{"formula": "yttrium copper telluride Y2Cu2Te", "sg": "P-6m2", "xc": "PET-OMat-S (machine-learned potential)", "formation energy per atom [eV per atom]": -0.71}
{"formula": "intermetallic CaZn2Al", "sg": "R-3m", "case": "in the CaCu2Al lattice", "xc": "r2SCAN", "basal-plane ρe-ph at 300 K [uOhm cm]": 14.04, "phonon-limited resistivity along the c axis at 300 K [uOhm cm]": 31.94, "λ": 0.561, "mean free path of electrons at 300 K [nm]": 6.990}
{"formula": "potassium aluminum sulfide KAlS2", "sg": "C2", "xc": "r2SCAN", "average electron effective mass [m_0]": 0.39}
{"formula": "rock-salt GeC", "sg": "Fm-3m", "xc": "PET-OMat-S (machine-learned potential)", "energy relative to the R3m phase [meV atom⁻¹]": 832.9}
{"formula": "FeSi-type PdAl", "case": "strained +1.5% in shear between [110] and [001]", "xc": "r2SCAN", "mean nearest-neighbor separation [Å]": 2.556, "minimum first-shell coordination distance d_min of Pd [Å]": 2.542, "distance from Pd to its farthest first-shell neighbor [Å]": 3.019}
{"formula": "Y2ZnIn", "sg": "Fm-3m", "case": "+1.5% biaxial strain in the (110) plane, other dimensions held", "xc": "TASK", "calculated bandgap energy [eV]": 0.00}
{"formula": "MgCdSnSe2S", "sg": "Cm", "xc": "HSE06", "formation energy per atom [eV per atom]": -0.79}
{"formula": "zinc indium lead chloride ZnIn2PbCl6", "sg": "R3", "xc": "LDA", "calculated lowest direct band-gap energy E_dir [eV]": 2.461}
{"formula": "intermetallic Ti4AgAl3", "sg": "I4/mmm", "xc": "LDA (VWN)", "density of electronic states g(E) within roughly 0.2 eV on either side of the Fermi level [states/eV per atom]": 0.895}
{"formula": "platinum silicide PtSi2", "sg": "Fm-3m", "xc": "LDA", "cell volume per atom [Å³/atom]": 15.6}
{"formula": "intermetallic HfTa2W3", "sg": "Amm2", "xc": "r2SCAN", "density of electronic states g(E) within roughly 0.2 eV on either side of the Fermi level [states/eV per atom]": 0.834, "direction-averaged Drude plasma frequency [eV]": 6.367, "ρ × λ (directional average) [10⁻¹⁶ Ω m²]": 7.285}
{"formula": "intermetallic SrMgLaIn", "sg": "P4mm", "xc": "r2SCAN", "in-plane ρ0 × λ (⊥ c) [10⁻¹⁶ Ω m²]": 26.12, "ρ0 × λ (∥ c) [10⁻¹⁶ Ω m²]": 29.45}
{"formula": "L10 iron platinum", "sg": "P4/mmm", "xc": "PBEsol", "cell volume per atom [Å³/atom]": 13.4, "experiment": "volume = 13.70 Å³/atom (diffraction)"}
{"formula": "CaPbF6", "sg": "Fm-3m", "xc": "evGW0@PBEsol", "calculated lowest direct band-gap energy E_dir [eV]": 7.782}
{"formula": "LiAlS2 (lithium aluminum disulfide)", "sg": "I-42d", "xc": "EV93", "hole effective mass (harmonic mean over directions) [m_0]": 0.852}
{"formula": "Ca2NH (calcium nitride hydride)", "sg": "P-3m1", "xc": "B3PW91", "calculated lowest direct band-gap energy E_dir [eV]": 3.252}
{"formula": "ordered In0.8Al0.2P0.8As0.2", "sg": "Imm2", "xc": "SevenNet-l3i5 (machine-learned potential)", "cell volume per atom [Å³/atom]": 25.8}
{"formula": "LaZrPb", "sg": "P4/nmm", "xc": "HSE06", "calculated bandgap energy [eV]": 0.00}
{"formula": "tungsten aluminum boride W4AlB", "sg": "I422", "xc": "r2SCAN", "density of electronic states g(E) within roughly 0.4 eV on either side of the Fermi level [states/eV per atom]": 0.552, "largest normal-mode wavenumber at the simulation cell's Brillouin-zone center [cm-1]": 521.6, "ΔH_mix relative to W2B (I4/mcm) and W2Al (I4/mcm) [meV atom⁻¹]": 104.1}
{"formula": "ordered SnS0.25Se0.25Te0.5", "sg": "R3m", "case": "at 3 GPa", "xc": "r2SCAN", "a-axis length [Å]": 4.276, "lattice parameter c [Å]": 41.50, "density [g/cm³]": 6.378, "mean nearest-neighbor separation [Å]": 2.986, "⟨d⟩ from the Sn site to its 6 NNs [Å]": 3.017}
{"formula": "gold tin antimonide AuSn2Sb", "sg": "R-3m", "case": "biaxially strained by +2% in the (0001) plane", "xc": "PBEsol", "calculated bandgap energy [eV]": 0.00}
{"formula": "ordered In0.2Ga0.8Sb0.6As0.4", "sg": "R3m", "xc": "PET-OMAD-S (machine-learned potential)", "cell volume per atom [Å³/atom]": 27.3}
{"formula": "gamma-silicon nitride", "case": "biaxially strained by +2% in the (111) plane", "xc": "r2SCAN", "cell volume per atom [Å³/atom]": 8.5, "experiment": "unstrained Si3N4 (P63/m): volume = 10.42 Å³/atom (diffraction)"}
{"formula": "ordered Ba0.75Ca0.25", "sg": "Fm-3m", "xc": "WC", "formation energy per atom [eV per atom]": 0.01}
{"formula": "CdHg3Se2Te2", "sg": "Cmm2", "xc": "PET-OMat-S (machine-learned potential)", "remark": "without LO-TO splitting", "highest-frequency Γ mode without LO–TO splitting [cm-1]": 156}
{"formula": "AlAsGeSe", "sg": "P3m1", "xc": "MACE-MPA-0+D3(BJ) (machine-learned potential)", "cell volume per atom [Å³/atom]": 24.7}
{"formula": "titanium tantalum nitride Ti2Ta2N3", "sg": "I4/mmm", "xc": "r²SCAN+SOC", "formation energy per atom [eV per atom]": -1.46}
{"formula": "Hf2PtSe4Te2", "sg": "P3m1", "xc": "r²SCAN+rVV10", "cell volume per atom [Å³/atom]": 26.0}
{"formula": "cadmium indium tin oxide CdIn2SnO6", "sg": "R-3", "xc": "r2SCAN", "remark": "without LO-TO splitting", "highest-frequency Γ mode without LO–TO splitting [cm-1]": 663}
{"formula": "PdNiAgSn", "sg": "I-4m2", "case": "on the lattice of PdNiCuSn", "xc": "HSE06", "calculated bandgap energy [eV]": 0.00}
{"formula": "MoSe2 (molybdenum diselenide)", "sg": "P63mc", "xc": "HSE06", "calculated bandgap energy [eV]": 0.00, "experiment": "MoSe2 (2H, P63/mmc): band gap = 1.1 eV (bulk, indirect)"}
{"formula": "intermetallic PdCd", "sg": "Pnma", "xc": "PBEsol", "remark": "without LO-TO splitting", "highest-frequency Γ mode without LO–TO splitting [cm-1]": 189}